First-principles data

Compound & Space group & System & Functional & Remark & Result & expt. \\
\hline
BaLaCuS3 & Pnma & - & DFT-r2SCAN & - & lattice thermal conductivity in its best direction at 300 K by the Boltzmann equation in r2SCAN 2.23 W/(m K) & - \\
Lu2(CN2)3 & R-3c & - & DFT-HSE06 & - & computed least direct gap 5.50 eV & - \\
Na4Fe(P3O9)2·4H2O & P-1 & - & r2SCAN+U & the magnetic order is undecided & magnetic moment 0.10 μB per atom & - \\
AgGaSnS4 & I-4 & (100)-oriented surface & r2SCAN+rVV10 & - & surface energy 0.66 J/m² & - \\
ordered Hg0.5Zn0.5Se0.5S0.5 & R3m & - & DFT-r2SCAN & - & formation energy -0.52 eV per atom & - \\
Tm2CdPb3 & Cmmm & - & Meep, on r2SCAN & - & wire-grid extinction ratio at 248 nm 23.9 dB; wire-grid transmittance at 248 nm 49 % & - \\
ordered Sc1.5In0.5N & P63/mmc & - & phonons alone in r2SCAN, at 300 K & - & mean free path of electrons at 300 K in r2SCAN, with any correction for spin-orbit coupling 9.6 nm; phonon-limited resistivity at 300 K in r2SCAN, with any correction for spin-orbit coupling 17.75 μΩ cm & - \\
LaNi4Rh & Cmmm & - & DFT-r2SCAN & - & magnetic moment 0.37 μB per atom & - \\
NbVP & Pnma & - & DFT-r2SCAN & - & resistivity at 300 K of a square wire 8 nm wide in r2SCAN, with any correction for spin-orbit coupling 39.5 μΩ cm; Drude lifetime of the electrons at 300 K in r2SCAN, with any correction for spin-orbit coupling 7.4 fs; phonon-limited resistivity at 77 K by Ziman's formula in r2SCAN, with any correction for spin-orbit coupling 4.35 μΩ cm; plasma energy in r2SCAN, with any correction for spin-orbit coupling 4.19 eV; rise of the phonon-limited resistivity with temperature at 300 K in r2SCAN, with any correction for spin-orbit coupling 0.387 % per K; ratio of the highest to the lowest resistivity by direction in r2SCAN, with any correction for spin-orbit coupling 1.48 & - \\
Cd2As3I & C2/c & - & DFT-r2SCAN & - & volume 27.2 Å³ per atom & volume = 26.35 Å³/atom (diffraction) \\
TbAu2Si2 & I4/mmm & - & DFT-r2SCAN & - & volume 18.4 Å³ per atom & - \\
PbCd2O4 & Pbam & - & DFT-r2SCAN & - & density 8.78 g/cm³; energy above competing phases -14 meV/atom; cohesive energy 3.51 eV/atom & - \\
ordered CuAlSe0.5S1.5 & C2 & temperature: 900, bands: hse06, doping: 19 & Boltzmann transport at a constant relaxation time (r2SCAN's bands fitted to HSE06's, with spin-orbit coupling) & - & Seebeck coefficient with 10¹⁹ holes per cm³ at 900 K from the bands alone 572 μV/K; conductivity mass with 10¹⁹ holes per cm³ at 900 K 1.65 mₑ; complexity factor with 10¹⁹ holes per cm³ at 900 K 2.3; peak power factor with holes at 900 K for 10 fs 62.6 μW/(cm K²); peak power factor with holes at 900 K for 10 fs along the best axis 70.3 μW/(cm K²); ratio of the best axis's peak power factor with holes at 900 K to the worst axis's at that doping 1.2 & - \\
RaCaCrF7 & P21/c & - & r2SCAN+U & - & bulk modulus 57 GPa & - \\
ScGeTe4 & Cmc21 & (011) surface & r2SCAN+rVV10 & - & surface energy 0.31 J/m² & - \\
CuAl & Pm-3m & - & DFT-r2SCAN & - & magnetic moment 0.00 μB per atom & - \\
BaRuO4 & P21/c & - & DFT-r2SCAN & - & volume 17.2 Å³ per atom & - \\
Tl2CuBr4 & P4/mmm & - & DFT-r2SCAN & - & largest atomic moment 0.47 μB; magnetisation 0.00 T; lead of parallel spins over the best other order -21 meV per magnetic atom & - \\
Y5SnSe4 & I4/m & - & r2SCAN+rVV10 & - & computed band gap 0.00 eV & - \\
Hf3GaN & Cmcm & - & r2SCAN+rVV10 & - & width of the hyperbolic range of photon energy 0.00 eV; chroma C* 4; lightness L* 75; redness a* -1; yellowness b* 4; least plasma energy over polarisations 2.43 eV & - \\
CeIrGe3 & I4mm & - & DFT-r2SCAN & - & bulk modulus 111 GPa & - \\
In2TeS4 & I4/m & (110)-oriented surface & r2SCAN+rVV10 & - & surface energy 0.39 J/m² & - \\
Nb3Mo & Fm-3m & - & linear response in r2SCAN & - & electron-phonon coupling λ 0.84 & Nb3Mo (alloy, Im-3m): electron–phonon coupling constant = 0.573 (by McMillan's formula, McMillan formula) \\
CaPt3Ge & P4mm & - & Ziman's formula (on r2SCAN's electron-phonon coupling, with PBEsol's spin-orbit correction) & - & rise of the phonon-limited resistivity with temperature at 300 K in r2SCAN, with any correction for spin-orbit coupling 0.350 % per K & - \\